Simulation summary

According to DFT-r2SCAN, Y-211 (CuY₂BaO₅) has a net magnetic moment μ of 0.00 μ_B/atom. According to DFT-r2SCAN, kyawthuite (BiSbO4) (space group C2/c) has an enthalpy of formation of -1.51 eV/atom. According to r2SCAN+rVV10, Sn2WO5 (space group P21/c) has an enthalpy of formation of -1.89 eV/atom. According to DFT-r2SCAN, Pd5Se4 (space group P42/m) has an average volume per atom of 19.2 Å^3/atom. According to DFT-r2SCAN, Ti₂₉N₃₀ (space group #2) has an average volume per atom of 9.6 Å^3/atom. According to DFT-HSE06, ordered Li₂Hg₀.₂₅Cd₀.₇₅S₂ (space group #35) has a calculated E_g (with SOC) of 2.75 eV. At the DFT (LDA) level, CaTi2Nb4N10 (space group Cm) (compare: mixture) shows a volume V calculated within the local density approximation (LDA) of 11.67 Å^3/atom and an E_form calculated within the LDA of -1.392 eV/atom. According to r2SCAN+rVV10, OsZnLi₂O₆ (space group #146) has a G of 52 GPa and a modulus of elasticity of 135 GPa. According to DFT-r2SCAN, Ta₃Zr₂ScC₆ (space group #12) has an average volume per atom of 11.9 Å^3/atom. At the r2SCAN+rVV10 level, SnIn₂HgSe₂S₄ (space group #141) shows an average volume per atom of 25.1 Å^3/atom. At the DFT-r2SCAN level, Th₂Y₇C₃N₃F₆ (space group #8) shows a bulk elastic modulus of 134 GPa. According to DFT-r2SCAN, Ga₁₆Ir₇Lu₆ (space group #225) has an enthalpy of formation of -0.70 eV/atom. According to DFT-r2SCAN, Zr₂Sc₃KS₆(0001) surface (space group #166) has a work function φ of 2.43 eV. At the r2SCAN+rVV10 level, SnO₂ (space group #61) shows an average volume per atom of 12.5 Å^3/atom. Experimentally, SnO2 (P42/mnm) has a volume of 11.91 Å³/atom (diffraction). According to r2SCAN+rVV10, a (110)-oriented surface of irarsite (IrAsS) (space group #198) has a surface formation energy of 2.24 J m-2. According to DFT-HSE06, Nb₃Li₂O₆H (space group #187) has a calculated min. direct gap of 2.32 eV. According to DFT-r2SCAN, Al₂Cu₂Pt₅Rh (space group #38) has a theoretical density of 15.04 g cm⁻³, an E_hull (compound itself excluded from the hull) of 35 meV atom⁻¹, a cohesion energy of 5.47 eV/atom and a DOS(E_F) of 0.39 per eV per atom. At the r2SCAN+rVV10 level, BiZrTh(001) surface (space group #129) shows a work function φ of 2.65 eV. At the DFT-r2SCAN level, Pt₃W(201) surface (space group #59) shows a surface formation energy of 2.16 J m-2. At the DFT-r2SCAN level, Ti₃₅PtN₃₆ (space group #123) shows an enthalpy of formation of -1.84 eV/atom. According to r2SCAN+U, WO₃ (space group #19) has an E_hull (compound itself excluded from the hull) of 25 meV atom⁻¹. At the DFT-r2SCAN level, Ba2ThZrO6 (space group P21/c) shows a theoretical density of 6.96 g cm⁻³, an E_hull (compound itself excluded from the hull) of 34 meV atom⁻¹ and a cohesion energy of 6.85 eV/atom. According to r2SCAN+rVV10, ordered PbMg₀.₅Zn₃.₅SnO₄ (space group #1) has a theoretical density of 6.71 g cm⁻³, an E_hull (compound itself excluded from the hull) of 147 meV atom⁻¹, a cohesion energy of 3.80 eV/atom and a DOS(E_F) of 0.11 per eV per atom. At the DFT-r2SCAN level, Mg₄YbLi₄ (space group #139) shows an average volume per atom of 23.0 Å^3/atom.